Compound; Symmetry; Case; experimental value; Functional; Remark; Result
I1 S1 Sc1; Pmmn; on the r2SCAN+rVV10 structure; -; DD-r2SCANH with spin-orbit coupling; -; calculated energy band gap 2.93 eV
Al1 O3 Y1; Pnma; -; -; PBE; -; calculated direct gap Eg^dir 5.69 eV
Y5Pb3; P63/mcm; -; formation enthalpy = -519 kJ/mol (give or take 0.037, by direct synthesis calorimetry); r2SCAN+rVV10; -; formation energy per atom -0.76 eV per atom
hcp Mg; -; -; shear modulus = 17.3 GPa (A3, 298 K), Young's modulus = 45 GPa (hcp, 298 K), Poisson's ratio = 0.28 (hcp, 298 K), C11 = 58.5 GPa (hcp, single crystal, 298 K), C12 = 26.2 GPa (hcp, single crystal, 298 K), C13 = 21.7 GPa; r2SCAN+D3; -; "effective isotropic shear modulus μ 24.0 GPa; polycrystalline Young's modulus E 60.3 GPa; ν_iso 0.259; c11 73.2 GPa; c12 31.2 GPa; c13 21.6 GPa"
Bi1 O8 Se2 V1; P21/c; -; -; rev-vdW-DF2; -; formation energy per atom -1.44 eV per atom
chalcopyrite CdSiP2; -; -; -; RPBE; -; atomic volume 22.2 A^3/atom
B1 CaSe; -; -; -; LAK; -; atomic volume 26.7 A^3/atom
CsCl-type CsBr; Pm-3m; -; bulk modulus = 15.8 GPa (single crystal, 286 K, from single-crystal elastic constants); r²SCAN; -; bulk modulus K 15 GPa
brannerite-type MgV2O6; -; -; formation enthalpy = -2200.5 kJ/mol (298 K); BLYP; it relaxed far from the starting structure; formation energy per atom -2.66 eV per atom
C15 LaRu2; Fd-3m; -; -; r²SCAN; -; "La spin moment 0.03 μ_B; Ru spin moment 0.17 μ_B"
Au1 La1 Sb2; P4/nmm; -; a = 4.434, c = 10.472 Å (tetragonal ZrCuSi2 type, powder XRD); BEEF-vdW; -; "lattice parameter a 4.524 Å; unit cell dimension c 10.613 Å"
Ga3 Ge2 O10 Pr3 S3; P-62c; -; -; SCAN; -; atomic volume 15.5 A^3/atom
Cl1 O3 Pb1 V1; Pnma; -; band gap = 2.25 eV (powder, diffuse reflectance); HSE06; -; calculated energy band gap 3.46 eV
perovskite PrScO3; -; -; PrScO3 (Pnma): static permittivity = 29 (film, along b, microwave microscopy); r²SCAN; -; total (electronic + ionic) dielectric constant 24.5
B2 C1 Lu1 Ni2; I4/mmm; -; -; optB86b-vdW; -; atomic volume 10.5 A^3/atom
monoclinic CuF2; P21/c; -; -; revPBE+D3; in its own antiferromagnetic order; magnetic moment per atom 0.00 Bohr magnetons per atom
PtCu3; Pm-3m; -; formation enthalpy = -43.2 kJ/mol; LDA; -; formation energy per atom -0.13 eV per atom
cementite (Fe3C); -; -; a = 5.085, b = 6.736, c = 4.514 Å (4 K, diffraction, on the paper's own axes); rVV10; -; "lattice parameter a 5.036 Å; unit cell dimension b 6.773 Å; unit cell dimension c 4.495 Å"
Co1 Sc2; I4/mcm; -; formation enthalpy = -80.2 kJ/mol (give or take 0.02, by direct synthesis calorimetry); r²SCAN; -; formation energy per atom -0.13 eV per atom
B20 RuGe; P213; -; -; MS2; -; atomic volume 14.0 A^3/atom
Yb2CdS4; Fd-3m; on the r2SCAN structure; band gap = 2.4 eV (powder, 300 K, optical); HISS; -; calculated direct gap Eg^dir 2.63 eV
orthorhombic BaCO3; Pnma; -; formation enthalpy = -1216.3 kJ/mol (witherite, 298 K); RPBE; -; formation energy per atom -2.17 eV per atom
Ni2 O1 Ti4; Fd-3m; -; Ni2 O1 Ti4 (phase not stated): Young's modulus = 261.9 GPa (reaction phase in brazed joint, nanoindentation); LDA; -; "effective isotropic shear modulus μ 72.5 GPa; polycrystalline Young's modulus E 195 GPa; ν_iso 0.342; c11 290 GPa; c12 164 GPa; c13 164 GPa"
AgTaO3; R3c; on the r2SCAN structure; -; an optimally tuned hybrid with spin-orbit coupling; -; calculated energy band gap 4.63 eV